Computed values

Formula; Symmetry; System; Method; Remark; Result; experiment
Sn2Ge3; Cm; -; PBEsol; -; density of states within about 0.4 eV of the Fermi level 0.100 states/eV per atom; -
CsCl-type cesium auride; Pm3̄m; (110) face, 15.5 Å film; PBEsol; doubtful: it includes the strain energy of another functional's geometry; surface energy 0.17 J/m²; -
hexagonal Ni₂AsSb; P6̄m2; (112̄0) face, 5.6 Å film; r²SCAN; -; theoretical band gap 0.00 eV; -
orthorhombic SnTiS₄; Imma; -; LDA; -; volume 20.7 Å³ per atom; -
hexagonal VWN₂; P6₃/mmc; neutral W vacancy (Vac_W), 32-atom cell; PBE; -; density of states within about 0.4 eV of the Fermi level 0.259 states/eV per atom; -
orthorhombic TaBiTe₄; Pmn2₁; (100) face, 3.9 Å film; PBEsol; -; "mean distance to the nearest neighbour 2.668 Å; distance between the film's outermost nuclei 3.022 Å; shortest distance between two atoms 2.604 Å"; -
tetragonal TiHfSiGeO₈; I4̄m2; -; HSEsol; doubtful: it includes the strain energy of another functional's geometry; energy of mixing from HfTiSi2O8 and HfTiGe2O8 in the I-4m2 structure -4.968 meV/atom; -
rhombohedral RhRu; R3̄m; -; PBE; -; volume 13.9 Å³ per atom; -
CsCl-type RuHf; -; (110) face, 9.1 Å film; PBEsol; -; surface energy 2.55 J/m²; -
trigonal ErLaO₃; P3m1; -; MACE-MPA-0 (machine-learned potential); without LO-TO splitting; highest zone-center phonon frequency 477 cm⁻¹; -
ZnNi3O4; R-3m; -; HSEsol; -; largest spin moment on one atom 1.663 μB; -
trigonal GeSi₂; P3m1; (112̄0) face, 5.9 Å film, hydrogen-capped; LDA; -; theoretical band gap 1.50 eV; -
hexagonal Ca₄Sb₂Se; P6̄m2; -; HSE06; -; theoretical band gap 1.75 eV; -
hexagonal CuCo; P6̄m2; (112̄0) face, 5.0 Å film; optB86b-vdW; -; net magnetic moment 0.87 μB per atom; -
monteponite (cadmium oxide); -; -; SevenNet-0 (machine-learned potential); -; volume 13.7 Å³ per atom; volume = 12.94 Å³/atom (diffraction)
HCrO2; Pm; -; PBEsol; doubtful; "theoretical widest gap near the Fermi level 1.466 eV; theoretical gap between filled and empty levels 1.466 eV"; HCrO2 (phase not stated): optical gap = 3.0 eV (n-type inner layer of passive film on Cr, pH 8.5 buffer, photocurrent spectroscopy)
rhombohedral GeSi₉; R3m; neutral Si vacancy (V_Si) (site 4 of 9), 30-atom cell, Si-rich; PET-OMAD-S (machine-learned potential); doubtful: this method may have relaxed the cell to another structure than the given one; formation energy 3.20 eV; -
cubic Al₄As₃P; P4̄3m; Sn substitutional on As (Sn_As), 8.33% Sn; PBEsol; -; "lattice constant a 5.654 Å; mean distance from the doped site to its 4 nearest neighbours 2.596 Å; change in volume per atom 1.732 %"; -
hexagonal MoSSe; P6̄m2; Cl substitutional on S (Cl_S), 1 in 8; r²SCAN; -; "theoretical widest gap near the Fermi level 0.473 eV; theoretical gap between filled and empty levels 0.000 eV"; MoSSe (P3m1): optical gap = 1.78 eV (film, 1 layer, 0 K, photoluminescence of the neutral exciton)
InSbTeSe₂; -; two-dimensional crystal; HSE06; doubtful: it includes the strain energy of another functional's geometry; energy of mixing from InSbTe3 and InSbSe3 as such sheets 25.66 meV/atom; -
trigonal PtK₂Si₂; P3̄m1; (112̄0) face, 11.5 Å film; r²SCAN; -; electron affinity 3.41 eV; -
Si3H; P-3m1; sheet, 2 layers; WC; -; hole mass (harmonic mean over directions) 0.216 m_e; -
tetragonal TaSiAs; P4/nmm; Ga substitutional on Si (Ga_Si), under +1% of biaxial strain in the (001) plane, 1 in 8; PBEsol; -; "lattice constant a 3.516 Å; lattice constant c 7.833 Å; mean distance from the doped site to its 8 nearest neighbours 2.592 Å; change in volume per atom 0.368 %"; -
B₃P₂N; -; two-dimensional crystal; PBE; doubtful: the cell and its end members may not have kept one structure; energy of mixing from BN and BP as such sheets 156.7 meV/atom; -